Simulation summary

crystal	symmetry	theory	volume [Å³ per atom]	measured
tetragonal YRu2Zn2B	P4/mmm	r2SCAN	15	-
In2AmTe4	Cccm	r²SCAN+rVV10	34	-
ZnNiAlO4	C2/c	r²SCAN+U	10	-
rhombohedral Ba3As2	R-3c	r²SCAN+rVV10	43	-
orthorhombic Cs2Cu2VTe4	C222	r²SCAN+rVV10	32	-
Y2ScCSb	P4/mmm	r2SCAN	22	-
monoclinic ZnMnGe2O6	P21/c	r²SCAN+U	12	-
hexagonal Zr2BiSb	P63/mmc	r²SCAN+rVV10	26	-
Ca2Ag2In	C2/c	r2SCAN	25	-
trigonal TiNbCP	P-3m1	r2SCAN	13	-
tetragonal ordered Ba0.5Sr0.5Te	P4/mmm	r²SCAN+rVV10	40	-
monoclinic RbKHgBr4	P21/m	r²SCAN+rVV10	35	-
tetragonal K2OsBr6	I4/mmm	r²SCAN+rVV10	30	K2OsBr6 (Fm-3m): volume = 30.35 Å³/atom (diffraction)
orthorhombic CuAuIn2	Amm2	r2SCAN	19	-
Cu6WSiS8	P63mc	r2SCAN	18	-
Y4ZnPSe2	P2/m	r2SCAN	24	-